Computed values

[GGA-PBE] Cs2ClBr (space group R-3m), substitutional S impurity at the Br site, 1 out of 7 (remark: doubtful): maximum atom-resolved spin moment = 0.847 Bohr magnetons
[GGA-PBEsol] Sc3InAl2N6 (space group P3m1), neutral Sc monovacancy (site 3 of 3), 48 atoms/cell: maximum atom-resolved spin moment = 0.202 Bohr magnetons
[GGA-PBEsol] hafnium titanate (space group P21), neutral Ti monovacancy, 24 atoms/cell: maximum atom-resolved spin moment = 0.861 Bohr magnetons
[r²SCAN] rhombohedral FeF3 (space group R-3c) (remark: not the ground state; doubtful): maximum atom-resolved spin moment = 4.328 Bohr magnetons; vs measured: ordered moment 4.45 μB (rhombohedral, for Fe, neutron diffraction)
[GGA-PBEsol] TiVO4(100) slab (space group Cmmm), 6.4 Å slab: maximum atom-resolved spin moment = 0.688 Bohr magnetons
[r2SCAN+rVV10] Cd2Mn3Te5 (space group Cm) (remark: not the ground state): maximum atom-resolved spin moment = 4.448 Bohr magnetons
[GGA-PBEsol] TiNbO4 (space group I-4m2): maximum atom-resolved spin moment = 0.305 Bohr magnetons
[GGA-PBE] ScAlN2 (space group P3m1), neutral Sc monovacancy, 36 atoms/cell: maximum atom-resolved spin moment = 0.446 Bohr magnetons
[r2SCAN+rVV10] PbMnI4 (space group R-3m): maximum atom-resolved spin moment = 4.581 Bohr magnetons
[GGA-PBEsol] Li2MnO2 (space group P-3m1): maximum atom-resolved spin moment = 4.146 Bohr magnetons
[GGA-PBEsol] GeSi5N8 (space group I-4), neutral N vacancy (next to 3 Si), 28-atom cell: maximum atom-resolved spin moment = 0.166 Bohr magnetons
[GGA-PBEsol] InAlAs2 (space group Ima2), neutral Al-on-As antisite (next to 1 Al and 3 In), 32-atom cell: maximum atom-resolved spin moment = 0.000 Bohr magnetons
[r2SCAN+rVV10] CdMnCl4 (space group P2/m): maximum atom-resolved spin moment = 4.534 Bohr magnetons
[GGA-PBE] lacunar spinel Mo4GaS8(001) slab (space group F-43m), 4.9 Å slab: maximum atom-resolved spin moment = 0.145 Bohr magnetons
[r²SCAN] SnGeO4 (space group P2/c), neutral Sn monovacancy, 24 atoms/cell (remark: doubtful): maximum atom-resolved spin moment = 0.702 Bohr magnetons
[GGA-PBE] KBa3Ru2O9 (space group P63/mmc), neutral Ru monovacancy, 30 atoms/cell: maximum atom-resolved spin moment = 1.078 Bohr magnetons
[r²SCAN] plumbous fluoride (space group Immm), substitutional Cu impurity at the Pb site, (110)-oriented, in-plane biaxial strain of +1.6%, 1 of 8 sites doped: maximum atom-resolved spin moment = 0.778 Bohr magnetons
[optB88-vdW] Ca2Ti2MnO8(110) slab (space group C2/m), 15.6 Å slab: maximum atom-resolved spin moment = 2.679 Bohr magnetons
[DFT-LDA] Fe2TeSO8F2 (space group C2) (remark: not the ground state): maximum atom-resolved spin moment = 3.989 Bohr magnetons
[GGA-PBE] ilmenite-type MnNiO3 (space group R-3) (remark: not the ground state): maximum atom-resolved spin moment = 2.901 Bohr magnetons; vs measured: ordered moment 2.2 μB (for Mn, neutron diffraction)
[PBE+U] copper chromium disulfide (space group R3m): maximum atom-resolved spin moment = 3.200 Bohr magnetons; vs measured: ordered moment 2.37 μB (for Cr, by neutron diffraction)
[GGA-PBEsol] NiCuO4 (space group Imma): maximum atom-resolved spin moment = 0.259 Bohr magnetons
[LDA+U] ZnVF5 (space group C2/c): maximum atom-resolved spin moment = 1.858 Bohr magnetons
[GGA-PBE] tantalum(III) nitride, (11-20) slab, approximately 10 Å thick, with V on the outermost Ta sites (remark: doubtful): maximum atom-resolved spin moment = 0.949 Bohr magnetons